Calculations on SiC (carborundum) (space group P63/mmc, No. 194) with r²SCAN yield a volume of 8.3 Å³ per atom. Experiment gives SiC (27-layer polytype, R3m) a volume of 10.34 Å³/atom (diffraction). With PBEsol+SOC, we obtain for NaCl-type tin monoarsenide a density of states within about 0.2 eV of the Fermi level of 0.323 states/eV per atom and a mean Fermi velocity of 14.64 10⁵ m/s. With PET-OMat-S (machine-learned potential), we obtain for Cs2Zn3N2S (space group P6/mmm) (remark: without LO-TO splitting) a highest zone-center phonon frequency of 814 cm⁻¹. With EAM (force field), we obtain for FePt2Cu (space group Pmmm, No. 47) (-2% [010] uniaxial strain) an energy relative to the unstrained cell of 1.400 meV/atom and a uniaxial stress, positive in tension of -1.637 GPa. With GGA-PBE, we obtain for TaRuRhAl (space group P4mm) (remark: doubtful: it includes the strain energy of another functional's geometry) a formation energy of -0.64 eV per atom. With DFT-LDA, we obtain for Bi2Te (space group P4/nmm, No. 129) a formation energy of 0.11 eV per atom. With GGA-PBE, we obtain for Sr2MgWO6 (strontium magnesium tungstate) (space group I4/m, No. 87) a mean electron effective mass of 1.24 electron masses. With PBE0@PBE, we obtain for In2SeS (space group P-6m2, No. 187) a theoretical smallest direct gap of 1.736 eV. With GGA-PBEsol, we obtain for Ir4GeSi3 (space group Pm) a volume of 14.5 Å³ per atom. Calculations on WGeSi (space group I4mm) (+3% biaxial strain in the (001) plane) with PET-MAD-S 1.6 (machine-learned potential) yield an energy relative to the unstrained cell of 30.73 meV/atom and a mean in-plane stress, positive in tension of 11.01 GPa. With GGA-PBE, we obtain for PbMg3S4 (space group R3m) (at 2 GPa) a volume of 24.8 Å³ per atom. With PET-OMat-S (machine-learned potential), we obtain for MnFe2 (space group P-3m1, No. 164) (-3% equibiaxial strain in (0001)) a volume of 10.2 Å³ per atom. Calculations on TiSi3C4 (space group P3m1, No. 156) with HSEsol yield a theoretical band gap of 1.80 eV. Calculations on SrPCl (space group I4mm, No. 107) with optB88-vdW yield a volume of 29.4 Å³ per atom. Calculations on In2AlN3 (space group Cmc21, No. 36) (-2.4% equibiaxial strain in (100)) with PW91 yield a volume of 13.6 Å³ per atom. With GGA-PBE, we obtain for Zn2STe (space group R3m, No. 160) (+1.5% [0001] uniaxial strain) a lattice constant a of 4.097 Å, a lattice constant c of 20.45 Å, a density of 4.866 g/cm³, a mean distance to the nearest neighbour of 2.447 Å, a shortest distance from Zn to its first shell of neighbours of 2.360 Å and a longest distance from Zn to its first shell of neighbours of 2.680 Å. Calculations on KLiSnN2 (space group P-4m2) with PBE0@PBE yield a theoretical band gap of 2.00 eV. With DFT-LDA, we obtain for a sheet of NbWS2Se2 (-0.75% biaxial strain in its plane) a density of states within about 0.2 eV of the Fermi level of 0.532 states/eV per atom. Calculations on NiCu3 (space group Cmmm, No. 65) (6 GPa) with EAM (force field) yield a volume of 11.3 Å³ per atom. With GGA-PBEsol, we obtain for MnFe2Ni9 (space group P4/mmm, No. 123) (+2.25% (001) biaxial strain, out-of-plane dimension fixed) a mean distance to the nearest neighbour of 2.487 Å, a shortest distance from Mn to its first shell of neighbours of 2.528 Å and a longest distance from Mn to its first shell of neighbours of 2.528 Å. With RPBE, we obtain for GeSb2Se2Te2 (space group Imm2, No. 44) (remark: doubtful: it includes the strain energy of another functional's geometry) a formation energy of -0.07 eV per atom. Calculations on a sheet of Hf3TiSe8 (+0.5% uniaxial strain in its plane, at right angles to a shortest lattice vector) with HSE yield an electron affinity of 5.01 eV. With PET-MAD-S 1.6 (machine-learned potential), we obtain for Ga2AlP2As (space group P3m1, No. 156) (remark: without LO-TO splitting) a highest zone-center phonon frequency of 432 cm⁻¹. With PBE+D3(BJ), we obtain for AgAuBr2 (space group P3m1, No. 156) a volume of 26.4 Å³ per atom. Calculations on Pb2HfSnO6 (space group P4/mmm, No. 123) with GGA-PBEsol yield an elastic constant C33 of 329.2 GPa and an elastic constant C44 of 75.81 GPa. With PET-OMAD-S+D3(BJ) (machine-learned potential), we obtain for ScYAl2N4 (space group P-42m, No. 111) a formation energy of -1.47 eV per atom. With PBE+U, we obtain for Sr2CoF6 (space group Cmce, No. 64) a net magnetic moment of 0.33 μB per atom. With DFT-LDA, we obtain for VSSe (space group P3m1, No. 156) (+0.8% equibiaxial strain in (0001)) (remark: doubtful) a density of states within about 0.2 eV of the Fermi level of 0.808 states/eV per atom and a largest spin moment on one atom of 0.002 μB. Calculations on GaAlAsSb (space group P3m1, No. 156) (+1.6% [0001] uniaxial strain) with r²SCAN yield a theoretical smallest direct gap of 0.665 eV. Calculations on an atomically thin sheet of TiSnF8 (biaxial strain ε∥ = +1%) with GGA-PBE yield an energy relative to the unstrained cell of 1.898 meV/atom and a mean in-plane stress, positive in tension of 1.010 N/m. With GGA-PBE, we obtain for Mn2Co4HgGe (space group R-3m, No. 166) a volume of 12.6 Å³ per atom. Calculations on SnGeO4 (space group Pmn21, No. 31) (+3% [100] uniaxial strain) with rigid-ion Morse (force field) yield an energy relative to the unstrained cell of 10.02 meV/atom and a uniaxial stress, positive in tension of 9.898 GPa.